{"compound": "InS", "space_group": "Fm-3m", "method": "PBE+D3", "average volume per atom [Å³ per atom]": 22.3, "measured": "InS (Pnnm): volume = 23.29 Å³/atom (diffraction)"}
{"compound": "TaGeSi", "space_group": "I4mm", "method": "PET-OMat-S (machine-learned potential)", "average volume per atom [Å³ per atom]": 15.6}
{"compound": "SnGeSi3", "space_group": "Cm", "method": "PET-OMat-S (machine-learned potential)", "average volume per atom [Å³ per atom]": 23.8}
{"compound": "Cs2Rb2PBr", "space_group": "R-3m", "method": "LDA", "average volume per atom [Å³ per atom]": 44.5}
{"compound": "Al2GaInO6", "space_group": "Cm", "system": "(010) biaxial strain, ε = +1.5%", "method": "PBEsol", "average volume per atom [Å³ per atom]": 11.1}
{"compound": "Sc3YIn4N8", "space_group": "P3m1", "system": "(11-20) biaxial strain, ε = -1%", "method": "r²SCAN", "average volume per atom [Å³ per atom]": 15.3}
{"compound": "Fe7Nb6 mu phase", "method": "MEAM (force field)", "average volume per atom [Å³ per atom]": 14.4}
{"compound": "wurtzite aluminum monophosphide", "system": "under 1.5 GPa pressure", "method": "MACE-MPA-0 (machine-learned potential)", "average volume per atom [Å³ per atom]": 20.5}
{"compound": "Zn3CdO4", "space_group": "Cm", "system": "under 4 GPa pressure", "method": "MACE-MPA-0 (machine-learned potential)", "average volume per atom [Å³ per atom]": 13.0}
{"compound": "SrPbZrSnO6", "space_group": "Pm", "method": "PBE", "average volume per atom [Å³ per atom]": 14.5}
{"compound": "Ce2AsO2", "space_group": "I4/mmm", "method": "SevenNet-0 (machine-learned potential)", "average volume per atom [Å³ per atom]": 18.8}
{"compound": "WTi3", "space_group": "P2/m", "method": "PET-OMat-S (machine-learned potential)", "average volume per atom [Å³ per atom]": 16.7}
{"compound": "AgCoGe2", "space_group": "Pmn21", "system": "under 3 GPa pressure", "method": "PBEsol", "average volume per atom [Å³ per atom]": 14.8}
{"compound": "zinc tin nitride", "space_group": "P3m1", "method": "LDA", "average volume per atom [Å³ per atom]": 13.3}
{"compound": "HfWSi", "space_group": "P3m1", "method": "WC", "average volume per atom [Å³ per atom]": 17.5}
{"compound": "stannic selenide", "space_group": "Fd-3m", "method": "PET-OMat-S (machine-learned potential)", "average volume per atom [Å³ per atom]": 27.8, "measured": "SnSe2 (P-3m1): volume = 25.74 Å³/atom (diffraction)"}
{"compound": "Ga3AlP4", "space_group": "Amm2", "system": "at 1.5 GPa", "method": "GFN1-xTB (tight binding)", "average volume per atom [Å³ per atom]": 21.8}
{"compound": "cubic perovskite MoCaO3", "space_group": "Pm-3m", "system": "under 2 GPa pressure", "method": "LDA", "average volume per atom [Å³ per atom]": 11.6, "measured": "MoCaO3 (Pnma) at ambient pressure: volume = 11.84 Å³/atom (diffraction)"}
{"compound": "Ag2Pt", "space_group": "Fm-3m", "method": "PW91", "average volume per atom [Å³ per atom]": 20.6}
{"compound": "Ti3SrBa2O9", "space_group": "P4mm", "system": "(100) biaxial strain, ε = +1%", "method": "rigid-ion Morse (force field)", "average volume per atom [Å³ per atom]": 12.7}
{"compound": "TiSc2SrO6", "space_group": "R32", "method": "rigid-ion Morse (force field)", "average volume per atom [Å³ per atom]": 12.8}
{"compound": "NbTiN2", "space_group": "R3m", "method": "PET-OMAD-S (machine-learned potential)", "average volume per atom [Å³ per atom]": 12.4}
{"compound": "indium metal", "space_group": "Im-3m", "method": "PBEsol", "average volume per atom [Å³ per atom]": 25.9, "measured": "In (I4/mmm): volume = 26.02 Å³/atom (diffraction)"}
{"compound": "TiLaAsO6", "space_group": "P312", "method": "PBE", "average volume per atom [Å³ per atom]": 13.0}
{"compound": "B2 CoTi", "space_group": "Pm-3m", "method": "PBE", "average volume per atom [Å³ per atom]": 13.2}
{"compound": "SbFeSe3", "space_group": "R3", "system": "uniaxial strain ε = +1.6% along [11-20]", "method": "PBEsol", "average volume per atom [Å³ per atom]": 22.2}
{"compound": "GaTi6Sb", "space_group": "P-6m2", "system": "under 5 GPa pressure", "method": "PBE", "average volume per atom [Å³ per atom]": 16.5}
{"compound": "K3Cs3O2Br2", "space_group": "Fmmm", "method": "PBE", "average volume per atom [Å³ per atom]": 35.2}
{"compound": "NiGa4", "space_group": "I4/mmm", "method": "PET-OMat-S (machine-learned potential)", "average volume per atom [Å³ per atom]": 17.4}
{"compound": "TaLa2KO6", "space_group": "P4mm", "method": "PBE", "average volume per atom [Å³ per atom]": 15.6}
{"compound": "WMo3", "space_group": "P2/m", "system": "+1.5% biaxial strain in the (001) plane", "method": "PBEsol", "average volume per atom [Å³ per atom]": 15.7}
{"compound": "CSi3", "space_group": "P-4m2", "method": "PBE", "average volume per atom [Å³ per atom]": 14.8}